| Crystal | Symmetry | System | Method | Remark | Result | expt. |
|---|---|---|---|---|---|---|
| sodium platinum arsenide (Na2PtAs2) | Cmcm | - | DFT (r2SCAN) | - | electronic DOS in a window of about ±0.4 eV centered on the Fermi energy 0.205 states/eV per atom | - |
| ZrTiGe2Si2 | C2 | - | revPBE | - | electronic DOS in a window of about ±0.4 eV centered on the Fermi energy 0.345 states/eV per atom | - |
| tin germanide (Sn5Ge) | P1 | In_Sn (site 8 of 10), on 1 of 20 sublattice sites | DFT-PBEsol | - | electronic DOS in a window of about ±0.4 eV centered on the Fermi energy 0.175 states/eV per atom | - |
| palladium nickel germanide (PdNiGe2) | Pmn2_1 | - | DFT (r2SCAN) | - | electronic DOS in a window of about ±0.4 eV centered on the Fermi energy 0.308 states/eV per atom | - |
| MnCoPt3Ni3 | P4mm | Fe substituting for Pt (next to 4 Co, 4 Ni and 4 Pt), 8.33% Fe | DFT-PBE | - | electronic DOS in a window of about ±0.4 eV centered on the Fermi energy 1.100 states/eV per atom; spin polarization ratio near the Fermi energy -39.85 %; total spin magnetic moment of the cell 36.02 Bohr magnetons; largest on-site spin moment 3.532 Bohr magnetons | - |
| C3 Ge1 Si4 | P-43m | Va_C⁰, 64-atom supercell | DFT-PBE | doubtful | electronic DOS in a window of about ±0.4 eV centered on the Fermi energy 0.095 states/eV per atom | - |
| As1 In3 P2 | I4/mmm | Zn_In (next to 1 As and 5 P), on 1 of 15 sublattice sites | optB88-vdW | - | electronic DOS in a window of about ±0.4 eV centered on the Fermi energy 0.478 states/eV per atom | - |
| Mo2 S7 Se1 Ta2 | P3m1 | Br_S (site 7 of 7), on 1 of 21 sublattice sites | optB88-vdW | doubtful | electronic DOS in a window of about ±0.4 eV centered on the Fermi energy 0.306 states/eV per atom | - |
| double perovskite Ba2MnMoO6 | - | - | DFT-PBEsol | - | electronic DOS in a window of about ±0.4 eV centered on the Fermi energy 0.339 states/eV per atom; spin polarization ratio near the Fermi energy 5.23 %; largest on-site spin moment 3.628 Bohr magnetons | ordered moment 3.87 μB (for Mn, in a non-collinear model, at 1.5 K, by neutron diffraction, on a powder) |
| palladium platinum germanide (PdPtGe) | P1 | Va_Pt⁰ (site 2 of 3), 27-atom supercell | DFT-PBEsol | - | electronic DOS in a window of about ±0.4 eV centered on the Fermi energy 0.251 states/eV per atom | - |
| C49 ZrSi2 | - | Va_Si⁰ (next to 2 Si and 6 Zr), 30-atom supercell | rSCAN | - | electronic DOS in a window of about ±0.4 eV centered on the Fermi energy 0.241 states/eV per atom | - |
| platinum silicide (Pt2Si) | I4/mmm | Va_Si⁰, 24-atom supercell | DFT-PBE | - | electronic DOS in a window of about ±0.4 eV centered on the Fermi energy 0.295 states/eV per atom | - |
| γ-PtBi2 | - | Pb_Bi (site 1 of 3), x_Pb = 5.56% | DFT-PBEsol | - | electronic DOS in a window of about ±0.4 eV centered on the Fermi energy 0.417 states/eV per atom | - |
| Au2PbP2 | Cmcm | Mg substituting for Au (2-fold site), 1 in 12 | DFT (r2SCAN) | - | electronic DOS in a window of about ±0.4 eV centered on the Fermi energy 0.305 states/eV per atom | - |
| ordered Sn0.25Ge0.375Si0.375 | P3m1 | - | DFT (r2SCAN) | - | electronic DOS in a window of about ±0.4 eV centered on the Fermi energy 0.044 states/eV per atom | - |
| yttrium aluminum silicide (Y2AlSi2) | Immm | Ga_Si, x_Ga = 6.25% | DFT (r2SCAN) | - | electronic DOS in a window of about ±0.4 eV centered on the Fermi energy 0.423 states/eV per atom | - |
| cubic Laves phase NaAu2 | - | Pt_Au, x_Pt = 6.25% | DFT-PBE | doubtful | electronic DOS in a window of about ±0.4 eV centered on the Fermi energy 0.269 states/eV per atom | - |
| FeI2 | - | sheet, under +0.5% of biaxial strain in its plane | PW91 | not the ground state | electronic DOS in a window of about ±0.4 eV centered on the Fermi energy 0.964 states/eV per atom; spin polarization ratio near the Fermi energy -97.80 %; largest on-site spin moment 3.298 Bohr magnetons | - |
| C15 NaPt2 | Fd-3m | Va_Pt⁰, 24-atom supercell | DFT (r2SCAN) | doubtful | electronic DOS in a window of about ±0.4 eV centered on the Fermi energy 0.408 states/eV per atom | - |
| scandium indium nitride (Sc3InN) | P4/mmm | biaxially strained by -0.5% in the (001) plane | MS2 | - | electronic DOS in a window of about ±0.4 eV centered on the Fermi energy 0.450 states/eV per atom | - |
| B2 TiRu | Pm-3m | Va_Ti⁰, 32-atom supercell | DFT-PBEsol | - | electronic DOS in a window of about ±0.4 eV centered on the Fermi energy 0.383 states/eV per atom | - |
| Ag1 In1 S1 Te1 | R3m | Va_In⁰, 28-atom supercell | PBE+D3 | - | electronic DOS in a window of about ±0.4 eV centered on the Fermi energy 0.411 states/eV per atom | - |
| C2 Mn1 Nb4 S4 | P2/m | Br_S (4-fold site), x_Br = 25% | DFT-PBEsol | - | electronic DOS in a window of about ±0.4 eV centered on the Fermi energy 0.382 states/eV per atom; spin polarization ratio near the Fermi energy -7.53 %; total spin magnetic moment of the cell 4.237 Bohr magnetons; largest on-site spin moment 3.737 Bohr magnetons | - |
| C1 Ge3 Si4 | P-43m | - | DFT-PBEsol | - | electronic DOS in a window of about ±0.4 eV centered on the Fermi energy 0.105 states/eV per atom | - |
| B2 LuAu | - | Va_Lu⁰, 32-atom supercell | DFT-PBE | - | electronic DOS in a window of about ±0.4 eV centered on the Fermi energy 0.562 states/eV per atom | - |
| fcc Pd | - | Pt_Pd, on 1 of 27 sublattice sites | DFT-PBE | doubtful: the average over energy may be far from the value at the Fermi level itself, and can even change the other way | electronic DOS in a window of about ±0.4 eV centered on the Fermi energy 1.639 states/eV per atom | - |
| intermetallic AgCu5Sn2 | Pmm2 | - | DFT-PBE | - | electronic DOS in a window of about ±0.4 eV centered on the Fermi energy 0.262 states/eV per atom | - |
| Hf2TiNbO8 | I-4m2 | - | DFT-PBEsol | doubtful | electronic DOS in a window of about ±0.4 eV centered on the Fermi energy 0.369 states/eV per atom; spin polarization ratio near the Fermi energy 27.64 % | - |
| C49 TiSi2 | Cmcm | neutral Ti vacancy, 30-atom cell | revTPSS | - | electronic DOS in a window of about ±0.4 eV centered on the Fermi energy 0.283 states/eV per atom | - |
| hafnium titanium nitride (HfTi5N6) | P-1 | O_N (next to 2 Hf and 4 Ti), on 1 of 12 sublattice sites | DFT-PBEsol | - | electronic DOS in a window of about ±0.4 eV centered on the Fermi energy 0.405 states/eV per atom | - |
| Pb2TiNbO6 | P4/mmm | neutral Ti-on-Pb antisite, 30-atom cell | DFT-PBEsol | - | electronic DOS in a window of about ±0.4 eV centered on the Fermi energy 0.298 states/eV per atom; spin polarization ratio near the Fermi energy -1.67 %; total spin magnetic moment of the cell 1.183 Bohr magnetons | - |
| L10 PdAu | P4/mmm | - | DFT (r2SCAN) | doubtful | electronic DOS in a window of about ±0.4 eV centered on the Fermi energy 0.648 states/eV per atom | - |